Relaxed structures from a DFT study of Bi on Se's site in As2Se3 (C2/m)

They can include metastable forms and reference structures, such as a clean host or a free molecule. Learned potentials proposed many of the starting structures, and made any amorphous part.

A periodic cell (20 As, 1 Bi and 29 Se atoms, charge +3), relaxed in r2SCAN+rVV10 with forces of up to 0.19 eV/Å left:
50
Lattice="-0.8078 0 9.4708 6.8407 -9.333 0.0162 6.8407 9.333 0.0162" pbc="T T T"
Se 5.056 -5.507 0.29
Se 5.09 -1.884 0.315
Se 12.249 0.004 0.322
Se 5.081 1.891 0.335
Se 5.043 5.518 0.297
As 9.553 -3.692 1.312
As 9.498 0.001 1.331
As 9.575 3.702 1.34
As 2.454 -1.853 1.38
As 2.51 1.886 1.395
Se 7.254 -0.003 2.457
Se 7.102 -3.716 2.691
Se 7.132 3.7 2.7
Se 7.137 -7.391 2.782
Se 7.144 7.409 2.77
Se 3.448 -3.776 3.244
Se 10.267 -1.915 3.204
Se 3.401 0.013 3.164
Se 10.28 1.868 3.219
Se 3.439 3.749 3.171
As 8.021 -1.894 4.017
As 8.038 1.877 4.031
As 8.103 -5.533 4.197
As 1.237 0.005 4.158
As 8.117 5.519 4.21
As 4.786 -5.533 5.39
As 4.634 -1.922 5.355
As 11.797 0.012 5.412
As 4.661 1.909 5.369
As 4.823 5.53 5.433
Se 2.436 -1.931 6.209
Se 2.452 1.953 6.194
Se 9.464 -3.64 6.365
Se 9.613 -0.012 6.37
Se 9.434 3.642 6.359
Se 5.895 -7.386 6.701
Se 5.923 7.41 6.713
Se 5.709 -3.697 6.76
Se 5.73 3.688 6.79
Se 5.525 0.008 6.912
As 3.295 -3.702 8.219
As 10.336 -1.875 8.159
As 10.339 1.901 8.153
As 3.292 3.71 8.214
As 3.596 -0.002 8.398
Bi 0.325 -0.031 8.906
Se 7.968 -1.848 9.137
Se 7.973 1.865 9.163
Se 7.805 -5.613 9.256
Se 7.803 5.593 9.283

A periodic cell (20 As, 1 Bi and 29 Se atoms, charge +3), relaxed in HSE06 with forces of up to 0.10 eV/Å left:
50
Lattice="-0.8078 0 9.4708 6.8407 -9.333 0.0162 6.8407 9.333 0.0162" pbc="T T T"
Se 11.787 -0.018 0.239
Se 5.018 5.707 0.208
Se 4.886 -5.661 0.335
Se 5.032 2.01 0.316
Se 5.171 -1.908 0.445
As 9.549 -3.599 1.32
As 9.459 0 1.324
As 2.833 2.084 1.286
As 9.45 3.594 1.317
As 3.214 -1.77 1.7
Se 7.127 -3.728 2.731
Se 7.075 0.002 2.706
Se 6.924 3.785 2.728
Se 7.023 -7.48 2.82
Se 6.987 7.537 2.813
Se 10.293 -1.799 3.146
Se 10.138 2.013 3.129
Se 3.358 -3.67 3.189
Se 3.405 3.606 3.166
Se 3.509 -0.005 3.324
As 7.899 1.913 4.049
As 7.969 -5.6 4.083
As 8.1 -1.847 4.103
As 1.161 0.026 4.135
As 7.871 5.636 4.056
As 11.698 0.144 5.446
As 4.755 5.439 5.374
As 5.017 -5.526 5.54
As 5.122 -1.855 5.489
As 4.907 1.758 5.523
Se 9.428 -3.763 6.19
Se 9.443 0.09 6.196
Se 2.798 -1.892 6.255
Se 2.605 1.74 6.315
Se 9.583 3.85 6.304
Se 5.83 7.57 6.637
Se 5.783 3.682 6.787
Se 5.832 -7.446 6.897
Se 5.99 -3.716 6.867
Se 5.893 -0.028 6.877
As 3.061 -0.131 7.939
As 10.148 -1.794 8.122
As 10.117 1.925 8.138
As 3.342 -3.717 8.222
As 3.411 3.768 8.249
Se 7.807 5.644 8.848
Bi 0.467 -1.011 9.049
Se 7.848 -1.852 9.204
Se 7.811 1.874 9.16
Se 7.906 -5.573 9.254

A periodic cell (20 As, 1 Bi and 29 Se atoms, charge +2, net moment 1 μB), relaxed in HSE06 with forces of up to 0.14 eV/Å left:
50
Lattice="-0.8078 0 9.4708 6.8407 -9.333 0.0162 6.8407 9.333 0.0162" pbc="T T T"
Se 11.751 -0.065 0.203
Se 4.95 5.695 0.214
Se 4.905 -5.742 0.324
Se 5.005 2.009 0.345
Se 5.106 -1.875 0.478
As 9.438 -0.053 1.246
As 9.499 -3.621 1.283
As 2.777 2.057 1.308
As 9.5 3.536 1.314
As 3.023 -1.805 1.722
Se 7.041 -3.752 2.718
Se 7.005 -7.525 2.775
Se 7.057 -0.007 2.753
Se 6.971 3.745 2.825
Se 7.111 7.48 2.775
Se 10.245 -1.886 3.075
Se 10.174 1.953 3.072
Se 3.319 3.61 3.142
Se 3.4 -3.75 3.287
Se 3.494 -0.01 3.366
As 7.914 -5.606 4.071
As 8.055 -1.88 4.075
As 1.158 0.006 4.106
As 7.984 1.865 4.11
As 7.961 5.56 4.136
As 5.094 -1.853 5.437
As 11.707 0.058 5.426
As 4.858 5.498 5.416
As 4.905 -5.526 5.525
As 4.994 1.833 5.498
Se 9.459 -3.832 6.138
Se 9.443 0.032 6.09
Se 2.84 -1.829 6.34
Se 2.712 1.761 6.344
Se 9.486 3.816 6.299
Se 6.025 0.002 6.747
Se 5.948 -3.722 6.825
Se 5.752 7.492 6.754
Se 5.78 -7.469 6.879
Se 5.833 3.722 6.859
As 10.142 -1.861 8.111
As 3.3 -0.004 8.07
As 10.115 1.946 8.106
As 3.353 3.71 8.164
As 3.318 -3.498 8.262
Bi 0.641 -0.533 9.018
Se 7.839 6.033 9.033
Se 7.871 -5.687 9.171
Se 7.79 -1.891 9.163
Se 7.797 1.866 9.153

A periodic cell (20 As, 1 Bi and 29 Se atoms, charge +1), relaxed in HSE06:
50
Lattice="-0.8078 0 9.4708 6.8407 -9.333 0.0162 6.8407 9.333 0.0162" pbc="T T T"
Se 12.339 -0.124 0.236
Se 5.159 -5.386 0.311
Se 5.335 1.85 0.338
Se 5.113 5.376 0.331
Se 5.327 -1.794 0.403
As 9.351 0.026 1.143
As 9.587 3.714 1.083
As 9.555 -3.719 1.155
As 1.997 1.982 1.218
As 2.06 -2.043 1.278
Se 7.368 0.031 2.546
Se 7.063 -7.299 2.798
Se 7.098 7.176 2.846
Se 7.132 3.595 2.852
Se 7.139 -3.637 3.018
Se 3.429 -0.018 3.288
Se 3.41 3.692 3.323
Se 3.424 -3.801 3.406
Se 10.384 -1.855 3.421
Se 10.384 1.811 3.43
As 8.073 1.773 4.111
As 8.002 -5.572 4.247
As 8.013 5.41 4.25
As 8.244 -2.067 4.478
As 1.651 -0.064 4.743
As 4.322 -5.612 4.797
As 4.375 5.505 4.752
As 4.568 1.858 5.233
As 4.653 -1.886 5.335
As 11.953 -0.035 5.372
Se 9.287 -3.665 6.157
Se 2.442 -1.895 6.236
Se 2.395 1.838 6.196
Se 9.771 0.003 6.45
Se 9.414 3.632 6.377
Se 5.858 7.35 6.634
Se 5.913 -7.452 6.659
Se 5.472 3.675 6.67
Se 5.644 -3.6 6.756
Se 5.498 0.029 6.793
As 10.599 1.924 7.925
As 10.647 -1.804 8.043
As 3.771 -3.558 8.306
As 3.679 3.563 8.312
As 3.751 0.003 8.496
Bi 0.382 -0.059 8.898
Se 7.985 -1.826 9.149
Se 8.017 1.867 9.059
Se 7.674 5.424 9.232
Se 7.603 -5.414 9.272

A periodic cell (20 As, 1 Bi and 29 Se atoms, net moment 1 μB), relaxed in HSE06:
50
Lattice="-0.8078 0 9.4708 6.8407 -9.333 0.0162 6.8407 9.333 0.0162" pbc="T T T"
Se 5.043 1.879 0.219
Se 4.995 -5.598 0.307
Se 5.024 -1.908 0.282
Se 11.837 0.012 0.326
Se 5.023 5.604 0.3
As 2.787 -2.006 1.258
As 2.65 1.858 1.281
As 9.541 3.669 1.26
As 9.575 -3.739 1.375
As 9.556 -0.017 1.356
Se 7.218 -7.498 2.691
Se 7.121 -3.68 2.745
Se 7.102 0.029 2.724
Se 7.048 3.734 2.747
Se 7.106 7.459 2.772
Se 3.381 -3.724 3.182
Se 10.292 -1.793 3.229
Se 10.273 1.895 3.193
Se 3.528 -0.039 3.288
Se 3.414 3.829 3.352
As 8.048 -5.528 4.116
As 8.065 -1.823 4.092
As 1.288 -0.027 4.082
As 8.055 1.887 4.079
As 7.999 5.57 4.096
As 4.796 -1.806 5.292
As 4.793 1.855 5.296
As 11.642 0.003 5.428
As 4.719 5.581 5.386
As 4.857 -5.571 5.472
Se 9.367 -3.681 6.321
Se 2.612 -1.844 6.283
Se 9.425 0.038 6.324
Se 2.602 1.835 6.311
Se 9.476 3.738 6.281
Se 5.828 0.018 6.563
Se 5.709 3.751 6.731
Se 5.747 7.457 6.716
Se 5.829 -7.497 6.772
Se 5.762 -3.699 6.791
As 3.256 0.043 8.038
As 3.42 -3.715 8.153
As 10.15 -1.934 8.167
As 10.183 1.824 8.186
As 3.418 3.667 8.235
Bi 0.656 -0.016 9.085
Se 7.879 -1.908 9.246
Se 7.882 1.859 9.164
Se 7.899 5.612 9.212
Se 7.878 -5.621 9.327

A periodic cell (20 As, 1 Bi and 29 Se atoms, charge -1), relaxed in HSE06:
50
Lattice="-0.8078 0 9.4708 6.8407 -9.333 0.0162 6.8407 9.333 0.0162" pbc="T T T"
Se 5.036 -5.565 0.326
Se 5.003 -1.85 0.255
Se 11.876 0.002 0.326
Se 5.008 1.853 0.251
Se 5.041 5.569 0.323
As 2.629 -1.85 1.256
As 9.581 0.004 1.328
As 2.629 1.852 1.255
As 9.603 -3.744 1.365
As 9.597 3.748 1.367
Se 7.174 -7.453 2.687
Se 7.128 -0.001 2.718
Se 7.168 7.458 2.69
Se 7.12 -3.681 2.757
Se 7.115 3.682 2.754
Se 3.487 -0.002 3.236
Se 10.313 1.83 3.248
Se 3.416 -3.82 3.311
Se 10.318 -1.827 3.253
Se 3.423 3.817 3.315
As 1.257 -0.001 4.029
As 8.064 -5.532 4.12
As 8.088 -1.839 4.101
As 8.082 1.84 4.097
As 8.06 5.532 4.12
As 4.808 -1.85 5.323
As 4.81 1.85 5.323
As 4.76 -5.58 5.407
As 11.612 0 5.415
As 4.753 5.581 5.398
Se 9.401 -3.694 6.328
Se 2.607 -1.843 6.29
Se 2.609 1.844 6.292
Se 9.403 3.696 6.329
Se 9.421 0.002 6.376
Se 5.835 -0.001 6.588
Se 5.778 -7.455 6.723
Se 5.745 -3.72 6.749
Se 5.743 3.723 6.744
Se 5.777 7.457 6.717
As 3.276 0.001 8.072
As 3.399 -3.666 8.221
As 10.202 -1.895 8.187
As 10.2 1.896 8.187
As 3.404 3.664 8.219
Bi 0.648 0.001 9.012
Se 7.922 -1.888 9.217
Se 7.919 1.883 9.215
Se 7.893 -5.589 9.28
Se 7.89 5.59 9.277

A periodic cell (20 As, 1 Bi and 29 Se atoms, charge +3), relaxed in DD-RSH-CAM:
50
Lattice="-0.8078 0 9.4708 6.8407 -9.333 0.0162 6.8407 9.333 0.0162" pbc="T T T"
Se 11.772 -0.005 0.233
Se 4.989 5.699 0.188
Se 4.882 -5.658 0.316
Se 4.997 2.012 0.295
Se 5.177 -1.867 0.41
As 9.51 -3.617 1.329
As 2.785 2.094 1.282
As 9.421 3.627 1.288
As 9.439 0.013 1.365
As 3.269 -1.754 1.723
Se 7.131 -3.724 2.745
Se 7.082 0.006 2.728
Se 6.943 3.807 2.731
Se 7.013 -7.488 2.831
Se 6.983 7.537 2.828
Se 10.303 -1.792 3.135
Se 10.143 2.022 3.13
Se 3.405 3.608 3.139
Se 3.396 -3.669 3.189
Se 3.529 0.03 3.326
As 7.989 -5.601 4.101
As 8.117 -1.848 4.137
As 7.921 1.917 4.071
As 7.891 5.64 4.069
As 1.17 0.036 4.153
As 11.678 0.12 5.426
As 4.81 5.503 5.393
As 5.076 -5.541 5.518
As 5.11 -1.845 5.468
As 4.892 1.788 5.527
Se 9.427 -3.745 6.153
Se 9.411 0.092 6.163
Se 9.614 3.863 6.245
Se 2.792 -1.876 6.261
Se 2.607 1.743 6.312
Se 5.798 7.546 6.663
Se 5.77 3.706 6.832
Se 5.834 -7.483 6.906
Se 6.008 -3.714 6.856
Se 5.897 -0.021 6.871
As 3.121 -0.154 8.023
As 3.333 -3.775 8.116
As 10.113 -1.819 8.129
As 10.129 1.89 8.16
As 3.375 3.757 8.203
Se 7.808 5.572 8.788
Se 7.864 -5.57 9.243
Se 7.818 -1.847 9.214
Bi 0.497 -1.097 9.181
Se 7.795 1.893 9.161

A periodic cell (20 As, 1 Bi and 29 Se atoms, charge +2, net moment 1 μB), relaxed in DD-RSH-CAM with forces of up to 0.13 eV/Å left:
50
Lattice="-0.8078 0 9.4708 6.8407 -9.333 0.0162 6.8407 9.333 0.0162" pbc="T T T"
Se 11.739 -0.041 0.245
Se 4.928 -5.696 0.305
Se 5.019 1.958 0.32
Se 4.93 5.686 0.252
Se 5.125 -1.877 0.378
As 9.471 -3.669 1.278
As 9.41 -0.039 1.273
As 9.501 3.58 1.312
As 2.801 2.012 1.36
As 2.988 -1.874 1.619
Se 7.03 -3.753 2.748
Se 7.071 -7.529 2.798
Se 7.037 0.007 2.753
Se 7 3.753 2.798
Se 7.191 7.493 2.772
Se 10.185 1.953 3.049
Se 10.229 -1.87 3.079
Se 3.363 3.659 3.127
Se 3.434 -3.767 3.242
Se 3.558 0.021 3.385
As 7.949 -5.597 4.091
As 8.049 -1.874 4.094
As 7.981 1.87 4.102
As 8.002 5.557 4.136
As 1.25 0.013 4.154
As 5.023 -1.829 5.414
As 11.72 0.041 5.42
As 4.926 1.827 5.442
As 4.836 5.512 5.42
As 4.918 -5.547 5.542
Se 9.445 0.032 6.116
Se 9.426 -3.795 6.173
Se 2.782 -1.828 6.315
Se 2.67 1.802 6.344
Se 9.486 3.792 6.274
Se 5.973 0.019 6.719
Se 5.797 7.482 6.732
Se 5.792 3.735 6.838
Se 5.814 -7.504 6.876
Se 5.863 -3.72 6.885
As 10.115 -1.874 8.135
As 3.311 -0.02 8.104
As 10.121 1.903 8.131
As 3.354 -3.567 8.212
As 3.338 3.687 8.154
Bi 0.591 -0.46 8.997
Se 7.79 -1.893 9.134
Se 7.804 1.887 9.135
Se 7.861 -5.718 9.206
Se 7.841 6.067 9.164

A periodic cell (20 As, 1 Bi and 29 Se atoms, charge +1), relaxed in DD-RSH-CAM with forces of up to 0.11 eV/Å left:
50
Lattice="-0.8078 0 9.4708 6.8407 -9.333 0.0162 6.8407 9.333 0.0162" pbc="T T T"
Se 12.244 -0.036 0.212
Se 5.412 1.843 0.244
Se 5.129 -5.435 0.306
Se 5.413 -1.875 0.255
Se 5.12 5.394 0.31
As 9.58 -3.764 1.224
As 2.089 -1.97 1.221
As 2.08 1.922 1.214
As 9.579 3.72 1.219
As 9.495 -0.023 1.4
Se 7.362 -0.017 2.59
Se 7.172 -7.384 2.833
Se 7.184 7.323 2.84
Se 7.179 -3.673 2.882
Se 7.175 3.634 2.851
Se 10.403 -1.876 3.314
Se 3.483 -0.021 3.347
Se 10.391 1.838 3.331
Se 3.496 -3.786 3.384
Se 3.492 3.734 3.368
As 8.213 -1.947 4.222
As 8.171 1.867 4.169
As 8.124 -5.55 4.279
As 8.126 5.487 4.285
As 1.505 -0.025 4.619
As 4.544 -5.5 5.143
As 4.519 -1.879 5.119
As 4.507 1.838 5.095
As 4.545 5.466 5.135
As 11.729 -0.015 5.327
Se 2.376 -1.896 6.165
Se 2.375 1.851 6.159
Se 9.309 -3.673 6.267
Se 9.334 3.638 6.313
Se 9.574 -0.015 6.484
Se 5.808 -7.44 6.606
Se 5.797 7.389 6.598
Se 5.567 -3.715 6.674
Se 5.449 -0.015 6.705
Se 5.549 3.69 6.667
As 10.443 -1.873 8.066
As 10.442 1.859 8.063
As 3.649 -3.635 8.274
As 3.646 3.592 8.277
As 3.77 -0.021 8.443
Bi 0.336 -0.027 8.872
Se 8.043 -1.869 9.218
Se 8.046 1.837 9.207
Se 7.665 -5.505 9.283
Se 7.673 5.463 9.282

A periodic cell (20 As, 1 Bi and 29 Se atoms, net moment 1 μB), relaxed in DD-RSH-CAM:
50
Lattice="-0.8078 0 9.4708 6.8407 -9.333 0.0162 6.8407 9.333 0.0162" pbc="T T T"
Se 5.048 1.882 0.224
Se 5.018 -5.599 0.299
Se 5.022 -1.891 0.267
Se 11.853 0.005 0.313
Se 5.038 5.61 0.291
As 2.76 -1.977 1.268
As 2.662 1.868 1.271
As 9.552 3.691 1.289
As 9.578 -3.734 1.365
As 9.541 -0.011 1.352
Se 7.215 -7.501 2.693
Se 7.115 0.019 2.726
Se 7.13 -3.688 2.751
Se 7.082 3.728 2.762
Se 7.135 7.453 2.768
Se 3.416 -3.734 3.215
Se 10.31 -1.813 3.239
Se 10.297 1.876 3.212
Se 3.542 -0.031 3.285
Se 3.434 3.812 3.332
As 8.066 -5.535 4.128
As 8.075 -1.836 4.111
As 1.286 -0.021 4.09
As 8.068 1.867 4.107
As 8.027 5.566 4.128
As 4.789 -1.805 5.29
As 4.784 1.845 5.29
As 4.824 -5.566 5.438
As 11.603 0.001 5.4
As 4.723 5.58 5.37
Se 9.361 -3.695 6.307
Se 2.59 -1.846 6.284
Se 9.384 0.031 6.324
Se 2.584 1.842 6.3
Se 9.437 3.731 6.278
Se 5.831 0.013 6.575
Se 5.8 -7.497 6.749
Se 5.71 3.752 6.731
Se 5.727 7.464 6.714
Se 5.744 -3.709 6.781
As 3.285 0.034 8.046
As 3.408 -3.71 8.154
As 10.164 -1.91 8.168
As 10.184 1.846 8.181
As 3.41 3.681 8.202
Bi 0.65 -0.006 9.078
Se 7.871 -1.905 9.245
Se 7.872 1.867 9.19
Se 7.88 5.608 9.244
Se 7.87 -5.617 9.312

A periodic cell (20 As, 1 Bi and 29 Se atoms, charge -1), relaxed in DD-RSH-CAM:
50
Lattice="-0.8078 0 9.4708 6.8407 -9.333 0.0162 6.8407 9.333 0.0162" pbc="T T T"
Se 5.016 1.852 0.249
Se 5.044 -5.568 0.324
Se 5.011 -1.849 0.254
Se 11.884 0.002 0.321
Se 5.049 5.572 0.321
As 2.628 -1.854 1.259
As 9.575 0.003 1.331
As 2.628 1.856 1.258
As 9.598 -3.739 1.366
As 9.593 3.743 1.367
Se 7.18 -7.455 2.69
Se 7.135 -0.001 2.72
Se 7.174 7.46 2.693
Se 7.128 -3.68 2.759
Se 7.122 3.682 2.756
Se 3.499 -0.002 3.237
Se 3.421 -3.811 3.312
Se 10.327 -1.829 3.259
Se 10.321 1.833 3.254
Se 3.428 3.808 3.316
As 1.263 -0.001 4.042
As 8.067 -5.531 4.135
As 8.091 -1.839 4.115
As 8.085 1.84 4.111
As 8.062 5.531 4.135
As 4.807 -1.847 5.311
As 4.808 1.848 5.31
As 4.755 -5.579 5.396
As 11.601 -0.001 5.397
As 4.748 5.58 5.386
Se 9.391 -3.699 6.323
Se 2.601 -1.843 6.286
Se 2.604 1.843 6.289
Se 9.394 3.702 6.324
Se 9.408 0.002 6.371
Se 5.827 -0.001 6.594
Se 5.772 -7.456 6.721
Se 5.741 -3.722 6.747
Se 5.74 3.724 6.743
Se 5.771 7.459 6.714
As 3.282 0.001 8.075
As 3.403 -3.671 8.216
As 10.208 -1.893 8.184
As 10.206 1.894 8.184
As 3.407 3.669 8.213
Bi 0.627 0.001 9.007
Se 7.915 -1.887 9.219
Se 7.912 1.882 9.218
Se 7.887 -5.586 9.284
Se 7.883 5.587 9.281

A periodic cell (20 As, 1 Bi and 29 Se atoms, charge +2, atomic moments summing to 0.7 μB), relaxed in r2SCAN+rVV10 with forces of up to 0.12 eV/Å left:
50
Lattice="-0.8078 0 9.4708 6.8407 -9.333 0.0162 6.8407 9.333 0.0162" pbc="T T T"
Se 11.772 -0.057 0.242
Se 4.981 5.69 0.238
Se 4.949 -5.705 0.333
Se 5.03 1.97 0.347
Se 5.129 -1.869 0.452
As 9.476 -3.648 1.276
As 9.413 -0.033 1.25
As 2.776 2.011 1.301
As 9.505 3.596 1.332
As 3.035 -1.809 1.698
Se 6.985 -7.538 2.738
Se 7.018 -3.755 2.699
Se 7.023 -0.002 2.736
Se 6.972 3.758 2.773
Se 7.087 7.488 2.77
Se 10.241 -1.881 3.08
Se 10.179 1.942 3.073
Se 3.322 3.617 3.129
Se 3.404 -3.765 3.301
Se 3.483 0.012 3.372
As 7.891 -5.611 4.055
As 8.045 -1.875 4.078
As 1.12 0.017 4.112
As 7.964 1.867 4.1
As 7.938 5.558 4.133
As 11.712 0.064 5.405
As 4.859 5.493 5.405
As 4.922 -5.53 5.527
As 5.116 -1.837 5.476
As 5.032 1.831 5.517
Se 9.459 -3.824 6.149
Se 9.441 0.035 6.099
Se 2.825 -1.842 6.313
Se 2.713 1.783 6.328
Se 9.492 3.808 6.306
Se 5.791 7.505 6.718
Se 6.043 0.01 6.808
Se 5.809 -7.481 6.873
Se 5.958 -3.741 6.861
Se 5.856 3.744 6.876
As 10.154 -1.857 8.126
As 3.276 -0.005 8.078
As 10.131 1.94 8.134
As 3.33 -3.551 8.246
As 3.369 3.717 8.171
Bi 0.591 -0.523 9.028
Se 7.814 5.977 9.032
Se 7.774 -1.89 9.139
Se 7.85 -5.701 9.165
Se 7.784 1.905 9.153

A periodic cell (20 As and 30 Se atoms), relaxed in DD-RSH-CAM with forces of up to 0.10 eV/Å left:
50
Lattice="-0.8078 0 9.4708 6.8407 -9.333 0.0162 6.8407 9.333 0.0162" pbc="T T T"
Se 5.011 -5.612 0.309
Se 5.022 -1.853 0.304
Se 11.836 -0.018 0.293
Se 5.021 1.883 0.279
Se 5.002 5.601 0.261
As 9.531 -3.737 1.34
As 2.731 -1.879 1.309
As 2.715 1.853 1.319
As 9.559 3.734 1.34
As 9.537 0.008 1.352
Se 7.145 -7.471 2.742
Se 7.102 3.74 2.723
Se 7.105 7.462 2.706
Se 7.151 -3.744 2.785
Se 7.123 0.006 2.777
Se 3.449 -3.726 3.182
Se 10.333 -1.859 3.221
Se 3.469 -0.019 3.196
Se 10.315 1.888 3.21
Se 3.502 3.726 3.206
As 8.136 -5.608 4.134
As 8.126 -1.87 4.139
As 1.238 -0.009 4.061
As 8.09 1.876 4.096
As 8.054 5.599 4.064
As 4.834 -5.603 5.429
As 4.842 -1.868 5.423
As 11.641 0.003 5.422
As 4.813 1.868 5.4
As 4.782 5.612 5.399
Se 9.388 -3.734 6.258
Se 2.614 -1.875 6.3
Se 9.406 0.023 6.276
Se 2.589 1.841 6.265
Se 9.444 3.755 6.307
Se 5.806 -0.001 6.748
Se 5.758 3.742 6.749
Se 5.786 -7.475 6.765
Se 5.81 -3.736 6.772
Se 5.737 7.471 6.766
As 3.34 -3.724 8.166
As 10.155 -1.874 8.194
As 3.338 -0.019 8.168
As 10.171 1.875 8.206
As 3.332 3.713 8.181
Se 7.867 -5.607 9.239
Se 7.853 -1.869 9.244
Se 1.046 0.007 9.172
Se 7.875 1.862 9.207
Se 7.895 5.595 9.2

A periodic cell (20 As and 30 Se atoms), relaxed in HSE06:
50
Lattice="-0.8078 0 9.4708 6.8407 -9.333 0.0162 6.8407 9.333 0.0162" pbc="T T T"
Se 5.026 -5.614 0.299
Se 5.029 -1.864 0.299
Se 11.845 -0.004 0.318
Se 5.026 1.876 0.299
Se 5.012 5.616 0.297
As 2.74 -1.858 1.29
As 9.555 0.002 1.328
As 2.747 1.863 1.33
As 9.566 -3.716 1.352
As 9.591 3.74 1.362
Se 7.125 -7.465 2.731
Se 7.127 3.733 2.738
Se 7.114 7.467 2.712
Se 7.136 -3.735 2.772
Se 7.126 0.004 2.78
Se 3.468 -3.742 3.201
Se 10.318 -1.869 3.217
Se 3.472 -0.002 3.213
Se 10.325 1.872 3.205
Se 3.481 3.725 3.196
As 1.234 -0.004 4.042
As 8.101 -5.604 4.092
As 8.114 -1.86 4.119
As 8.11 1.868 4.098
As 8.072 5.606 4.062
As 4.829 -5.605 5.418
As 4.835 -1.868 5.42
As 11.665 0.003 5.45
As 4.827 1.865 5.418
As 4.824 5.594 5.436
Se 9.436 -3.748 6.301
Se 2.619 -1.868 6.307
Se 9.433 0.009 6.287
Se 2.611 1.862 6.309
Se 9.452 3.74 6.323
Se 5.808 -3.742 6.749
Se 5.793 -7.466 6.767
Se 5.806 0 6.754
Se 5.799 3.726 6.76
Se 5.775 7.467 6.783
As 3.352 -3.731 8.174
As 10.173 -1.872 8.214
As 3.357 0 8.169
As 10.173 1.878 8.2
As 3.339 3.723 8.182
Se 7.913 -5.612 9.227
Se 7.876 -1.874 9.232
Se 1.077 -0.007 9.193
Se 7.901 1.863 9.22
Se 7.919 5.601 9.217

A periodic cell (20 As, 1 Bi and 29 Se atoms, charge +3), relaxed in DD-RSH-CAM with forces of up to 0.11 eV/Å left:
50
Lattice="-0.8078 0 9.4708 6.8407 -9.333 0.0162 6.8407 9.333 0.0162" pbc="T T T"
Se 11.783 -0.014 0.234
Se 5.007 5.694 0.2
Se 4.886 -5.652 0.331
Se 5.025 1.997 0.304
Se 5.173 -1.89 0.442
As 9.534 -3.621 1.326
As 9.448 0.009 1.337
As 2.824 2.074 1.292
As 9.437 3.621 1.313
As 3.228 -1.767 1.711
Se 7.129 -3.729 2.727
Se 7.072 -0.005 2.709
Se 6.927 3.791 2.709
Se 7.02 -7.486 2.809
Se 6.989 7.538 2.81
Se 10.299 -1.797 3.146
Se 10.131 2.014 3.136
Se 3.372 -3.678 3.2
Se 3.406 3.605 3.169
Se 3.524 0.02 3.328
As 7.97 -5.602 4.091
As 8.105 -1.852 4.119
As 1.168 0.035 4.145
As 7.896 1.913 4.052
As 7.869 5.632 4.06
As 11.693 0.13 5.438
As 4.766 5.454 5.365
As 5.033 -5.524 5.528
As 5.125 -1.849 5.474
As 4.924 1.77 5.512
Se 9.418 -3.76 6.181
Se 2.797 -1.881 6.249
Se 9.425 0.084 6.184
Se 2.619 1.745 6.306
Se 9.588 3.856 6.287
Se 5.817 7.557 6.659
Se 5.779 3.694 6.801
Se 5.834 -7.455 6.902
Se 5.998 -3.711 6.872
Se 5.894 -0.024 6.884
As 3.091 -0.123 7.957
As 10.139 -1.81 8.118
As 10.121 1.92 8.139
As 3.344 -3.724 8.193
As 3.403 3.758 8.227
Se 7.813 5.627 8.854
Bi 0.458 -1.026 9.102
Se 7.838 -1.855 9.208
Se 7.805 1.889 9.161
Se 7.896 -5.583 9.253
